Relaxed structures from a DFT study of Nb on Ga's site in Ga2O3 (C2/m)

They can include metastable forms and reference structures, such as a clean host or a free molecule. Learned potentials proposed many of the starting structures, and made any amorphous part.

A periodic cell (Ga63NbO96, charge +1, atomic moments summing to 0.8 μB), relaxed in r2SCAN:
160
Lattice="0 -12.1589 0 10.8679 0 5.6456 -2.7772 -6.0795 11.2817" pbc="T T T"
O -0.307 -10.625 1.368
O -0.298 -7.594 1.376
O -0.298 -4.559 1.376
O -0.308 -1.528 1.368
Ga 0.632 -12.156 1.683
Ga 0.697 -9.109 1.664
Ga 0.701 -6.075 1.665
Ga 0.697 -3.043 1.664
O 3.591 -10.561 2.245
O 3.561 -7.58 2.213
O 3.561 -4.577 2.214
O 3.59 -1.597 2.245
O 1.2 -12.158 3.428
O 1.185 -9.124 3.434
O 1.181 -6.078 3.438
O 1.184 -3.032 3.434
Ga 4.042 -10.616 4.047
Ga 4.039 -7.59 3.987
Ga 4.04 -4.568 3.987
Ga 4.042 -1.542 4.047
O 5.031 -12.159 4.221
O 5.044 -9.105 4.278
O 5.043 -6.079 4.274
O 5.044 -3.052 4.278
Ga 0.812 -13.677 4.597
Ga 6.942 -12.157 4.617
Ga 0.813 -10.638 4.596
Ga 6.948 -9.107 4.61
Ga 0.82 -7.599 4.594
Ga 6.951 -6.079 4.604
Ga 0.82 -4.557 4.594
Ga 6.949 -3.05 4.611
O 2.694 -13.674 5.308
O 8.828 -12.158 5.297
O 2.694 -10.639 5.308
O 8.827 -9.119 5.296
O 2.706 -7.6 5.292
O 8.832 -6.079 5.298
O 2.706 -4.554 5.292
O 8.827 -3.038 5.297
O 0.642 -12.156 5.992
O 6.763 -10.64 5.997
O 0.648 -9.119 5.991
O 6.775 -7.597 6
O 0.653 -6.077 5.998
O 6.775 -4.56 6.001
O 0.647 -3.035 5.991
O 6.762 -1.516 5.998
Ga 2.519 -12.157 6.707
Ga 8.649 -10.633 6.695
Ga 2.526 -9.115 6.696
Ga 8.661 -7.595 6.697
Ga 2.535 -6.077 6.683
Ga 8.661 -4.561 6.698
Ga 2.526 -3.039 6.696
Ga 8.647 -1.523 6.696
O -1.69 -13.675 7.012
O 4.437 -12.154 7.004
O -1.69 -10.634 7.012
O 4.436 -9.115 7.023
O -1.672 -7.587 7.035
O 4.438 -6.075 7.028
O -1.672 -4.563 7.035
O 4.435 -3.034 7.023
Ga -0.69 -15.188 7.293
Ga 5.433 -13.673 7.314
Ga -0.696 -12.153 7.299
Ga 5.433 -10.634 7.314
Ga -0.689 -9.119 7.293
Ga 5.439 -7.595 7.304
Ga -0.662 -6.074 7.321
Ga 5.439 -4.553 7.304
O 8.304 -12.158 7.85
O 2.162 -7.594 7.849
O 2.161 -4.561 7.848
O 2.166 -13.679 7.857
O 2.166 -10.635 7.857
O 8.294 -9.117 7.852
O 8.301 -6.078 7.856
O 8.294 -3.04 7.852
O -0.211 -15.182 9.069
O 5.922 -13.675 9.08
O -0.216 -12.157 9.071
O 5.922 -10.641 9.08
O -0.211 -9.133 9.068
O 5.909 -7.597 9.079
O -0.202 -6.079 9.115
O 5.91 -4.559 9.079
Ga 2.658 -13.678 9.624
Ga 8.769 -12.161 9.626
Ga 2.658 -10.645 9.623
Ga 8.783 -9.123 9.621
Ga 2.665 -7.613 9.606
Ga 8.79 -6.082 9.624
Ga 2.666 -4.548 9.604
Ga 8.783 -3.041 9.621
O 3.656 -15.195 9.916
O 9.779 -13.676 9.902
O 3.655 -12.161 9.91
O 9.78 -10.646 9.902
O 3.654 -9.126 9.917
O 9.782 -7.605 9.914
O 3.631 -6.08 9.942
O 9.782 -4.558 9.914
Ga -0.592 -16.68 10.208
Ga 5.57 -15.194 10.234
Ga -0.583 -13.666 10.23
Ga 5.563 -12.159 10.241
Ga -0.581 -10.649 10.23
Ga 5.569 -9.123 10.234
Ga -0.593 -7.637 10.209
Ga 5.566 -6.079 10.23
O 1.322 -16.642 10.926
O 7.452 -15.2 10.934
O 1.314 -13.661 10.927
O 7.442 -12.158 10.937
O 1.315 -10.655 10.927
O 7.452 -9.117 10.933
O 1.322 -7.675 10.928
O 7.453 -6.079 10.931
O -0.742 -15.202 11.636
O 5.389 -13.68 11.638
O -0.744 -12.157 11.633
O 5.39 -10.636 11.637
O -0.742 -9.114 11.636
O 5.403 -7.596 11.63
O 5.403 -4.561 11.629
O -0.755 -6.08 11.67
Ga 1.158 -15.125 12.314
Ga 7.271 -13.678 12.334
Ga 1.145 -12.157 12.328
Ga 7.271 -10.637 12.334
Ga 1.159 -9.191 12.314
Ga 7.296 -7.595 12.326
Ga 7.295 -4.562 12.327
Nb 1.177 -6.078 12.364
O 3.069 -15.197 12.67
O 3.057 -12.156 12.66
O 3.069 -9.115 12.672
O 3.121 -6.077 12.665
Ga 4.13 -16.672 12.964
Ga 4.066 -13.666 12.953
Ga 4.066 -10.646 12.952
Ga 4.132 -7.641 12.966
O 6.906 -15.207 13.488
O 6.908 -12.158 13.492
O 6.906 -9.109 13.488
O 6.907 -6.079 13.487
O 4.529 -16.72 14.737
O 4.536 -13.677 14.725
O 4.536 -10.638 14.725
O 4.53 -7.595 14.739
Ga 7.377 -15.2 15.264
Ga 7.382 -12.161 15.266
Ga 7.377 -9.123 15.264
Ga 7.375 -6.082 15.262
O 8.38 -16.722 15.554
O 8.381 -13.682 15.55
O 8.381 -10.638 15.55
O 8.38 -7.6 15.555

A periodic cell (Ga31NbO48, charge +2), relaxed in HSE06:
80
Lattice="7.5168 1.5199 -5.6385 -6.1282 7.5993 -0.0024 4.7396 7.5993 5.6432" pbc="T T T"
O 3.457 6.117 -5.278
Ga 5.291 3.013 -4.606
Ga 5.332 5.981 -4.643
O 7.199 3.048 -4.282
O 1.072 7.58 -4.275
Ga 8.209 4.55 -3.983
Ga 2.085 6.075 -3.996
Ga 1.99 9.114 -3.957
O 4.955 4.544 -3.45
O 4.949 1.503 -3.444
O 5.014 7.614 -3.398
O 2.562 3.052 -2.207
O 2.563 6.096 -2.223
O 8.67 7.591 -2.202
O 2.563 9.12 -2.22
O 2.558 12.143 -2.219
Ga 5.43 4.54 -1.682
Ga -0.673 6.076 -1.693
Ga -0.688 9.107 -1.692
Ga 5.467 7.575 -1.542
Ga 5.462 10.66 -1.54
O 0.297 4.559 -1.368
O 6.427 6.053 -1.392
O 0.294 7.596 -1.361
O 6.428 9.118 -1.42
O 0.282 10.623 -1.38
O 6.426 12.183 -1.383
Ga 2.172 1.556 -1.083
Ga 2.209 4.583 -1.074
Ga 2.207 7.605 -1.063
Ga 2.196 10.638 -1.054
Ga 8.336 6.058 -1.045
Ga 8.343 9.109 -1.038
O 4.096 4.569 -0.372
O -2.021 6.12 -0.359
O -2.026 9.073 -0.355
O 10.213 9.116 -0.357
O 4.079 13.669 -0.361
O 4.086 7.602 -0.341
O 4.082 10.634 -0.342
O 2.048 6.077 0.345
O 2.042 9.115 0.343
O 8.154 10.643 0.344
O 2.028 12.146 0.348
O 2.066 3.006 0.373
O -4.097 7.597 0.425
O 8.148 7.595 0.353
Ga -2.19 10.739 1.004
Ga 3.904 15.181 1.033
Ga 3.932 6.107 1.06
Nb -2.208 7.597 1.125
Ga 3.928 9.125 1.069
Ga 3.912 12.159 1.056
O -0.299 4.563 1.365
O 5.837 6.09 1.378
O -0.273 7.593 1.365
O 5.845 9.12 1.367
O -0.31 10.629 1.373
O 5.834 12.158 1.367
Ga 0.692 12.164 1.643
Ga 0.766 6.033 1.667
Ga 6.837 7.604 1.682
Ga 0.759 9.158 1.659
Ga 6.829 10.644 1.661
O 3.567 4.579 2.204
O 3.559 7.61 2.212
O -2.502 9.099 2.24
O 3.562 10.639 2.206
O 3.551 13.673 2.204
O 1.149 9.107 3.429
O 1.161 12.148 3.421
O 1.141 15.202 3.472
Ga 4.031 7.605 3.981
Ga 4.046 10.643 3.966
Ga -2.106 12.173 3.98
O 5.026 9.122 4.273
O -1.109 13.684 4.274
Ga 0.783 13.644 4.547
Ga 0.818 10.629 4.574
O 2.698 10.635 5.26

A periodic cell (Ga31NbO48, charge +1, net moment 1 μB), relaxed in HSE06:
80
Lattice="7.5168 1.5199 -5.6385 -6.1282 7.5993 -0.0024 4.7396 7.5993 5.6432" pbc="T T T"
O 3.424 6.076 -5.284
Ga 5.302 3.011 -4.605
Ga 5.326 5.998 -4.611
O 7.214 3.034 -4.277
O 1.079 7.578 -4.27
Ga 8.218 4.542 -3.978
Ga 2.081 6.066 -3.988
Ga 2.023 9.105 -3.964
O 4.958 1.499 -3.445
O 4.962 4.523 -3.439
O 4.993 7.521 -3.404
O 2.553 3.051 -2.215
O 2.539 6.084 -2.212
O 8.672 7.59 -2.191
O 2.555 9.107 -2.213
O 2.557 12.142 -2.21
Ga 5.434 4.542 -1.669
Ga -0.693 6.059 -1.686
Ga -0.699 9.118 -1.685
Ga 5.439 7.57 -1.605
Ga 5.435 10.654 -1.608
O 0.292 4.548 -1.377
O 6.426 6.054 -1.364
O 0.267 7.591 -1.357
O 6.411 9.113 -1.414
O 0.295 10.625 -1.384
O 6.42 12.171 -1.368
Ga 2.184 1.555 -1.073
Ga 2.202 4.568 -1.059
Ga 2.194 7.595 -1.053
Ga 2.203 10.632 -1.051
Ga 8.332 6.058 -1.04
Ga 8.323 9.107 -1.035
O 4.096 4.576 -0.365
O -2.032 6.001 -0.364
O 10.215 9.109 -0.359
O -2.033 9.182 -0.365
O 4.085 13.668 -0.362
O 4.087 7.597 -0.346
O 4.088 10.628 -0.345
O 2.045 6.077 0.348
O 2.043 9.112 0.346
O 2.038 3.031 0.356
O -4.105 7.59 0.39
O 8.155 7.593 0.361
O 8.153 10.628 0.352
O 2.037 12.147 0.353
Ga 3.94 6.101 1.047
Ga -2.193 10.71 1.027
Ga 3.913 15.179 1.034
Nb -2.178 7.592 1.064
Ga 3.935 9.117 1.055
Ga 3.917 12.149 1.051
O -0.28 4.55 1.378
O 5.846 6.089 1.392
O -0.237 7.591 1.371
O 5.846 9.111 1.377
O -0.283 10.637 1.372
O 5.827 12.15 1.374
Ga 0.765 6.028 1.675
Ga 6.844 7.6 1.688
Ga 0.761 9.157 1.67
Ga 6.823 10.638 1.658
Ga 0.702 12.164 1.65
O 3.572 4.589 2.204
O 3.565 7.605 2.208
O -2.525 9.185 2.232
O 3.565 10.628 2.207
O 3.557 13.667 2.199
O 1.153 9.106 3.442
O 1.16 12.14 3.426
O 1.167 15.196 3.473
Ga 4.033 7.597 3.979
Ga 4.039 10.632 3.976
Ga -2.096 12.163 3.977
O 5.029 9.114 4.266
O -1.102 13.679 4.27
Ga 0.809 10.628 4.592
Ga 0.795 13.635 4.565
O 2.699 10.614 5.276

A periodic cell (Ga31NbO48, net moment 2 μB), relaxed in HSE06 with forces of up to 0.22 eV/Å left:
80
Lattice="7.5168 1.5199 -5.6385 -6.1282 7.5993 -0.0024 4.7396 7.5993 5.6432" pbc="T T T"
O 3.423 6.081 -5.286
Ga 5.298 3.018 -4.606
Ga 5.323 6.006 -4.609
O 7.21 3.038 -4.276
O 1.075 7.583 -4.269
Ga 8.218 4.546 -3.978
Ga 2.081 6.069 -3.988
Ga 2.025 9.109 -3.967
O 4.948 1.505 -3.447
O 4.957 4.529 -3.44
O 4.99 7.524 -3.397
O 2.559 3.058 -2.214
O 2.548 6.089 -2.214
O 8.677 7.594 -2.193
O 2.563 9.113 -2.216
O 2.563 12.145 -2.21
Ga 5.43 4.545 -1.669
Ga -0.698 6.064 -1.686
Ga -0.705 9.121 -1.686
Ga 5.44 7.572 -1.599
Ga 5.436 10.663 -1.601
O 0.294 4.552 -1.382
O 6.43 6.056 -1.369
O 0.272 7.595 -1.371
O 6.414 9.118 -1.421
O 0.296 10.628 -1.39
O 6.424 12.181 -1.371
Ga 2.188 1.558 -1.072
Ga 2.204 4.573 -1.059
Ga 2.196 7.599 -1.055
Ga 2.204 10.635 -1.052
Ga 8.335 6.064 -1.043
Ga 8.325 9.113 -1.04
O 4.098 4.583 -0.36
O -2.031 5.997 -0.365
O 10.215 9.113 -0.354
O -2.033 9.2 -0.364
O 4.088 13.673 -0.357
O 4.089 7.603 -0.343
O 4.09 10.633 -0.341
O 2.041 6.08 0.343
O 2.04 9.118 0.339
O 8.15 10.633 0.346
O 2.034 12.152 0.348
O 2.036 3.038 0.354
O -4.111 7.597 0.378
O 8.152 7.598 0.354
Ga 3.936 6.105 1.047
Ga -2.194 10.714 1.03
Ga 3.909 15.185 1.033
Nb -2.175 7.596 1.063
Ga 3.931 9.122 1.053
Ga 3.913 12.153 1.051
O -0.284 4.552 1.381
O 5.841 6.096 1.395
O -0.23 7.599 1.353
O 5.843 9.116 1.377
O -0.286 10.649 1.376
O 5.823 12.153 1.377
Ga 0.765 6.033 1.673
Ga 6.848 7.606 1.689
Ga 0.761 9.167 1.668
Ga 6.827 10.642 1.66
Ga 0.707 12.174 1.653
O 3.564 4.594 2.204
O 3.555 7.61 2.206
O -2.526 9.193 2.238
O 3.558 10.632 2.207
O 3.549 13.672 2.198
O 1.157 9.112 3.439
O 1.169 12.147 3.427
O 1.178 15.203 3.472
Ga 4.028 7.604 3.976
Ga 4.036 10.635 3.975
Ga -2.098 12.172 3.977
O 5.032 9.118 4.261
O -1.1 13.688 4.268
Ga 0.812 10.634 4.589
Ga 0.799 13.644 4.566
O 2.701 10.618 5.28

A periodic cell (Ga31NbO48), relaxed in HSE06 with forces of up to 0.17 eV/Å left:
80
Lattice="7.5168 1.5199 -5.6385 -6.1282 7.5993 -0.0024 4.7396 7.5993 5.6432" pbc="T T T"
O 3.391 6.044 -5.3
Ga 5.312 2.996 -4.599
Ga 5.326 5.978 -4.607
O 7.226 3.031 -4.268
O 1.086 7.586 -4.266
Ga 8.233 4.542 -3.978
Ga 2.081 6.068 -3.986
Ga 2.053 9.106 -3.96
O 4.964 1.495 -3.43
O 4.964 4.493 -3.433
O 4.966 7.432 -3.422
O 2.542 3.065 -2.226
O 2.524 6.088 -2.209
O 8.677 7.594 -2.188
O 2.539 9.112 -2.197
O 2.549 12.15 -2.203
Ga 5.438 4.555 -1.666
Ga -0.724 6.072 -1.659
Ga 5.424 7.583 -1.666
Ga -0.718 9.126 -1.654
Ga 5.415 10.644 -1.675
O 0.282 4.563 -1.386
O 6.427 6.069 -1.357
O 0.263 7.598 -1.361
O 6.407 9.116 -1.388
O 0.296 10.634 -1.378
O 6.413 12.158 -1.371
Ga 2.201 1.566 -1.07
Ga 2.189 4.575 -1.057
Ga 8.332 6.068 -1.042
Ga 2.186 7.6 -1.046
Ga 8.319 9.11 -1.035
Ga 2.202 10.639 -1.046
O 4.093 4.613 -0.37
O -2.052 5.905 -0.36
O 4.092 7.61 -0.359
O 10.221 9.105 -0.36
O -2.049 9.289 -0.359
O 4.094 10.632 -0.359
O 4.092 13.676 -0.361
O 2.013 3.066 0.331
O 2.042 6.094 0.349
O -4.12 7.592 0.36
O 8.167 7.596 0.369
O 2.047 9.124 0.354
O 8.16 10.619 0.357
O 2.048 12.16 0.354
Ga 3.945 6.123 1.038
Nb -2.186 7.593 1.05
Ga 3.94 9.129 1.042
Ga -2.189 10.745 1.027
Ga 3.925 12.154 1.047
Ga 3.92 15.181 1.045
O -0.261 4.543 1.385
O 5.854 6.098 1.388
O -0.219 7.598 1.385
O 5.846 9.116 1.378
O -0.258 10.656 1.37
O 5.824 12.155 1.372
Ga 6.822 10.644 1.649
Ga 0.752 6.039 1.676
Ga 6.847 7.61 1.686
Ga 0.75 9.157 1.675
Ga 0.714 12.177 1.653
O 3.577 4.631 2.208
O 3.581 7.621 2.207
O -2.553 9.285 2.203
O 3.575 10.637 2.204
O 3.563 13.67 2.206
O 1.156 9.111 3.448
O 1.158 12.139 3.426
O 1.176 15.202 3.466
Ga 4.047 7.601 3.981
Ga 4.041 10.638 3.978
Ga -2.084 12.161 3.976
O 5.036 9.121 4.262
O -1.094 13.681 4.268
Ga 0.799 10.627 4.595
Ga 0.811 13.637 4.576
O 2.7 10.589 5.276

A periodic cell (Ga31NbO48, net moment 2 μB), relaxed in HSE06 with forces of up to 0.11 eV/Å left:
80
Lattice="7.5168 1.5199 -5.6385 -6.1282 7.5993 -0.0024 4.7396 7.5993 5.6432" pbc="T T T"
O 3.412 6.064 -5.285
Ga 5.311 3.023 -4.604
Ga 5.327 6.03 -4.595
O 7.22 3.042 -4.269
O 1.081 7.581 -4.268
Ga 8.225 4.55 -3.978
Ga 2.086 6.072 -3.982
Ga 2.046 9.11 -3.989
O 4.972 1.51 -3.446
O 4.97 4.524 -3.433
O 4.935 7.47 -3.373
O 2.539 3.052 -2.219
O 2.52 6.08 -2.204
O 8.688 7.588 -2.178
O 2.539 9.105 -2.22
O 2.545 12.154 -2.204
Ga 5.442 4.551 -1.666
Ga -0.704 6.061 -1.683
Ga -0.701 9.129 -1.679
Ga 5.44 7.573 -1.625
Ga 5.436 10.664 -1.634
O 0.29 4.552 -1.384
O 0.257 7.595 -1.357
O 6.411 9.119 -1.398
O 0.305 10.632 -1.384
O 6.433 6.06 -1.342
O 6.426 12.177 -1.348
Ga 2.179 1.544 -1.069
Ga 2.199 4.562 -1.05
Ga 2.213 10.634 -1.056
Ga 8.336 6.066 -1.037
Ga 2.19 7.596 -1.045
Ga 8.327 9.119 -1.042
O 4.103 4.574 -0.367
O -2.052 5.957 -0.4
O 10.223 9.117 -0.358
O -2.05 9.222 -0.394
O 4.091 13.671 -0.362
O 4.092 7.598 -0.349
O 4.095 10.634 -0.349
O 2.024 3.05 0.341
O 2.053 6.077 0.344
O -4.168 7.59 0.311
O 2.055 9.129 0.343
O 8.165 7.604 0.363
O 8.156 10.627 0.36
O 2.042 12.153 0.358
Ga 3.941 6.098 1.038
Nb -2.172 7.59 1.046
Ga 3.936 9.122 1.044
Ga -2.194 10.687 1.037
Ga 3.921 12.153 1.047
Ga 3.919 15.187 1.036
O -0.27 4.562 1.386
O 5.848 6.094 1.384
O -0.159 7.604 1.407
O 5.843 9.117 1.374
O -0.273 10.637 1.37
O 5.825 12.156 1.377
Ga 0.766 6.051 1.679
Ga 6.843 7.607 1.676
Ga 0.766 9.152 1.682
Ga 6.821 10.642 1.656
Ga 0.699 12.167 1.651
O 3.576 4.597 2.198
O 3.575 7.609 2.202
O 3.568 10.636 2.205
O 3.565 13.672 2.194
O -2.593 9.261 2.266
O 1.147 12.149 3.424
O 1.179 15.203 3.445
O 1.172 9.131 3.461
Ga 4.037 7.601 3.975
Ga 4.03 10.64 3.977
Ga -2.095 12.159 3.967
O 5.019 9.125 4.249
O -1.111 13.677 4.251
Ga 0.81 10.645 4.608
Ga 0.79 13.657 4.573
O 2.703 10.625 5.287

A periodic cell (Ga31NbO48, charge +2), relaxed in DD-RSH-CAM:
80
Lattice="7.5168 1.5199 -5.6385 -6.1282 7.5993 -0.0024 4.7396 7.5993 5.6432" pbc="T T T"
O 3.463 6.116 -5.27
Ga 5.301 3.012 -4.612
Ga 5.336 5.978 -4.648
O 7.208 3.045 -4.29
O 1.081 7.582 -4.285
Ga 8.205 4.548 -3.984
Ga 2.081 6.077 -3.996
Ga 1.989 9.113 -3.953
O 4.995 4.543 -3.453
O 4.993 1.503 -3.449
O 5.044 7.626 -3.41
O 2.523 3.054 -2.205
O 2.523 6.096 -2.216
O 8.632 7.591 -2.199
O 2.52 9.12 -2.208
O 2.517 12.144 -2.213
Ga 5.435 4.542 -1.678
Ga -0.664 6.077 -1.694
Ga -0.677 9.109 -1.692
Ga 5.467 7.58 -1.546
Ga 5.462 10.655 -1.545
O 0.29 4.559 -1.36
O 6.417 6.057 -1.381
O 0.288 7.597 -1.352
O 6.421 9.117 -1.402
O 0.276 10.626 -1.37
O 6.417 12.177 -1.375
Ga 2.163 1.559 -1.08
Ga 2.202 4.584 -1.068
Ga 2.2 7.604 -1.052
Ga 8.328 6.06 -1.038
Ga 8.337 9.108 -1.032
Ga 2.19 10.64 -1.044
O 4.088 4.566 -0.381
O -2.027 6.12 -0.37
O 4.081 7.601 -0.351
O -2.032 9.072 -0.367
O 10.207 9.117 -0.369
O 4.078 10.634 -0.353
O 4.072 13.671 -0.372
O 2.071 3.005 0.383
O 2.054 6.075 0.359
O -4.088 7.597 0.438
O 8.158 7.596 0.366
O 2.048 9.116 0.359
O 8.164 10.643 0.355
O 2.036 12.148 0.36
Ga -2.186 10.741 0.999
Ga 3.921 12.159 1.049
Ga 3.913 15.181 1.026
Ga 3.939 6.107 1.055
Nb -2.201 7.597 1.104
Ga 3.936 9.126 1.063
O -0.295 4.56 1.357
O 5.844 6.09 1.37
O -0.269 7.593 1.357
O 5.852 9.121 1.361
O -0.305 10.63 1.364
O 5.843 12.159 1.357
Ga 0.687 12.164 1.641
Ga 0.757 6.032 1.666
Ga 6.831 7.604 1.679
Ga 0.751 9.159 1.659
Ga 6.825 10.645 1.657
O 3.607 4.578 2.201
O 3.601 7.611 2.208
O -2.473 9.087 2.229
O 3.603 10.641 2.202
O 3.594 13.674 2.197
O 1.113 9.106 3.432
O 1.123 12.146 3.424
O 1.102 15.202 3.476
Ga 4.037 7.605 3.982
Ga 4.05 10.643 3.968
Ga -2.1 12.17 3.982
O 5.018 9.123 4.282
O -1.115 13.683 4.281
Ga 0.773 13.64 4.55
Ga 0.81 10.627 4.579
O 2.691 10.639 5.251

A periodic cell (Ga31NbO48, charge +1, net moment 1 μB), relaxed in DD-RSH-CAM:
80
Lattice="7.5168 1.5199 -5.6385 -6.1282 7.5993 -0.0024 4.7396 7.5993 5.6432" pbc="T T T"
O 3.43 6.076 -5.274
Ga 5.311 3.012 -4.612
Ga 5.331 5.999 -4.616
O 7.223 3.032 -4.285
O 1.088 7.579 -4.28
Ga 8.213 4.541 -3.979
Ga 2.077 6.067 -3.988
Ga 2.02 9.104 -3.961
O 5.001 1.501 -3.45
O 5.003 4.524 -3.443
O 5.026 7.524 -3.409
O 2.514 3.053 -2.212
O 2.499 6.084 -2.205
O 8.635 7.589 -2.187
O 2.511 9.107 -2.203
O 2.517 12.142 -2.205
Ga 5.44 4.544 -1.667
Ga -0.686 6.058 -1.687
Ga -0.691 9.12 -1.685
Ga 5.443 7.571 -1.607
Ga 5.439 10.652 -1.61
O 0.285 4.548 -1.368
O 6.419 6.056 -1.354
O 6.405 9.112 -1.399
O 0.289 10.627 -1.374
O 6.414 12.169 -1.358
O 0.259 7.591 -1.346
Ga 2.175 1.558 -1.071
Ga 2.195 4.568 -1.051
Ga 8.325 6.059 -1.034
Ga 2.188 7.594 -1.043
Ga 8.318 9.107 -1.029
Ga 2.196 10.633 -1.043
O 4.089 4.572 -0.374
O -2.039 6.003 -0.377
O 4.082 7.594 -0.355
O 10.21 9.11 -0.37
O -2.041 9.18 -0.379
O 4.082 10.628 -0.357
O 4.079 13.67 -0.373
O 2.044 3.031 0.366
O 2.05 6.076 0.362
O -4.098 7.59 0.402
O 8.164 7.594 0.372
O 2.05 9.112 0.36
O 8.162 10.628 0.363
O 2.045 12.148 0.364
Ga 3.947 6.099 1.042
Nb -2.172 7.592 1.049
Ga 3.942 9.117 1.048
Ga -2.188 10.708 1.021
Ga 3.926 12.149 1.043
Ga 3.921 15.18 1.027
O -0.274 4.548 1.368
O 5.852 6.088 1.381
O -0.234 7.591 1.37
O 5.853 9.111 1.369
O -0.277 10.636 1.362
O 5.835 12.151 1.365
Ga 0.697 12.163 1.648
Ga 0.756 6.028 1.676
Ga 6.838 7.6 1.683
Ga 0.753 9.156 1.671
Ga 6.819 10.639 1.655
O 3.613 4.586 2.2
O 3.606 7.604 2.204
O -2.492 9.182 2.226
O 3.606 10.629 2.202
O 3.6 13.667 2.193
O 1.116 9.106 3.446
O 1.121 12.138 3.429
O 1.127 15.196 3.475
Ga 4.039 7.597 3.98
Ga 4.043 10.632 3.977
Ga -2.09 12.161 3.979
O 5.022 9.114 4.274
O -1.109 13.678 4.277
Ga 0.802 10.627 4.598
Ga 0.786 13.632 4.567
O 2.692 10.618 5.267

A periodic cell (Ga31NbO48), relaxed in DD-RSH-CAM with forces of up to 0.12 eV/Å left:
80
Lattice="7.5168 1.5199 -5.6385 -6.1282 7.5993 -0.0024 4.7396 7.5993 5.6432" pbc="T T T"
O 3.401 6.048 -5.283
Ga 5.32 3.003 -4.607
Ga 5.333 5.995 -4.611
O 7.234 3.033 -4.277
O 1.094 7.585 -4.276
Ga 8.228 4.546 -3.977
Ga 2.077 6.068 -3.984
Ga 2.047 9.106 -3.967
O 5.004 1.498 -3.443
O 5.006 4.503 -3.441
O 4.994 7.431 -3.408
O 2.504 3.067 -2.223
O 2.487 6.087 -2.201
O 8.641 7.592 -2.181
O 2.498 9.11 -2.196
O 2.513 12.149 -2.198
Ga 5.442 4.554 -1.667
Ga -0.716 6.066 -1.667
Ga 5.431 7.574 -1.652
Ga -0.71 9.132 -1.664
Ga 5.426 10.654 -1.662
O 0.279 4.56 -1.376
O 0.25 7.597 -1.356
O 6.396 9.115 -1.381
O 0.293 10.636 -1.372
O 6.413 12.165 -1.353
O 6.424 6.062 -1.341
Ga 2.191 1.568 -1.067
Ga 2.185 4.572 -1.049
Ga 8.327 6.067 -1.034
Ga 2.176 7.599 -1.039
Ga 8.312 9.112 -1.03
Ga 2.197 10.638 -1.041
O 4.089 4.598 -0.376
O -2.06 5.909 -0.388
O 4.082 7.605 -0.363
O 10.216 9.111 -0.372
O -2.057 9.283 -0.39
O 4.087 10.631 -0.365
O 4.088 13.675 -0.374
O 2.022 3.063 0.346
O 2.05 6.09 0.36
O -4.121 7.592 0.361
O 8.172 7.598 0.38
O 2.053 9.125 0.363
O 8.166 10.62 0.37
O 2.053 12.159 0.366
Ga 3.95 6.115 1.034
Nb -2.174 7.595 1.039
Ga 3.944 9.128 1.04
Ga -2.183 10.725 1.021
Ga 3.932 12.154 1.041
Ga 3.929 15.183 1.035
O -0.257 4.546 1.374
O 5.86 6.096 1.378
O -0.199 7.598 1.388
O 5.852 9.117 1.369
O -0.255 10.652 1.358
O 5.831 12.156 1.365
Ga 6.815 10.645 1.649
Ga 0.747 6.041 1.678
Ga 6.839 7.609 1.683
Ga 0.745 9.155 1.677
Ga 0.706 12.173 1.651
O 3.618 4.618 2.197
O 3.617 7.617 2.202
O -2.527 9.289 2.221
O 3.609 10.637 2.201
O 3.6 13.672 2.196
O 1.118 12.138 3.427
O 1.122 9.116 3.456
O 1.14 15.203 3.467
Ga 4.053 7.601 3.98
Ga 4.044 10.64 3.978
Ga -2.08 12.16 3.973
O 5.026 9.124 4.269
O -1.103 13.68 4.273
Ga 0.797 10.632 4.605
Ga 0.801 13.636 4.578
O 2.696 10.603 5.271

A periodic cell (Ga31NbO48, net moment 2 μB), relaxed in DD-RSH-CAM with forces of up to 0.17 eV/Å left:
80
Lattice="7.5168 1.5199 -5.6385 -6.1282 7.5993 -0.0024 4.7396 7.5993 5.6432" pbc="T T T"
O 3.42 6.065 -5.273
Ga 5.315 3.021 -4.607
Ga 5.326 6.034 -4.595
O 7.223 3.04 -4.28
O 1.087 7.581 -4.278
Ga 8.218 4.547 -3.975
Ga 2.081 6.073 -3.982
Ga 2.038 9.109 -3.988
O 5.009 1.507 -3.452
O 5.007 4.523 -3.439
O 4.975 7.47 -3.376
O 2.495 3.051 -2.211
O 2.483 6.081 -2.2
O 8.653 7.584 -2.175
O 2.502 9.105 -2.215
O 2.509 12.152 -2.197
Ga 5.445 4.55 -1.664
Ga -0.696 6.062 -1.68
Ga -0.695 9.129 -1.681
Ga 5.446 7.571 -1.626
Ga 5.444 10.664 -1.632
O 0.282 4.55 -1.372
O 6.407 9.119 -1.394
O 0.297 10.633 -1.376
O 6.427 6.057 -1.333
O 0.254 7.596 -1.347
O 6.42 12.18 -1.338
Ga 2.175 1.542 -1.056
Ga 2.204 10.631 -1.05
Ga 2.193 4.566 -1.044
Ga 8.328 6.064 -1.03
Ga 2.186 7.596 -1.042
Ga 8.32 9.116 -1.04
O 4.094 4.574 -0.376
O -2.054 5.97 -0.408
O 4.089 7.601 -0.361
O 10.213 9.114 -0.37
O -2.053 9.223 -0.411
O 4.091 10.639 -0.36
O 4.084 13.672 -0.374
O -4.16 7.595 0.326
O 2.03 3.051 0.36
O 2.059 6.072 0.36
O 8.174 7.603 0.372
O 2.062 9.13 0.354
O 8.165 10.629 0.369
O 2.049 12.153 0.368
Ga 3.946 6.103 1.03
Nb -2.168 7.597 1.031
Ga 3.943 9.123 1.035
Ga -2.193 10.685 1.032
Ga 3.929 12.152 1.041
Ga 3.926 15.185 1.032
O -0.266 4.556 1.377
O 5.852 6.092 1.375
O -0.159 7.601 1.401
O 5.85 9.117 1.363
O -0.27 10.64 1.36
O 5.835 12.156 1.369
Ga 0.696 12.166 1.649
Ga 0.756 6.048 1.681
Ga 6.838 7.605 1.668
Ga 0.757 9.153 1.677
Ga 6.819 10.643 1.656
O 3.619 4.598 2.19
O 3.609 7.612 2.198
O 3.607 10.634 2.202
O 3.608 13.668 2.192
O -2.545 9.253 2.258
O 1.106 12.154 3.431
O 1.132 15.204 3.444
O 1.133 9.129 3.459
Ga 4.041 7.601 3.976
Ga 4.033 10.64 3.981
Ga -2.09 12.161 3.968
O 5.014 9.123 4.258
O -1.114 13.679 4.26
Ga 0.804 10.644 4.607
Ga 0.788 13.662 4.584
O 2.691 10.624 5.279
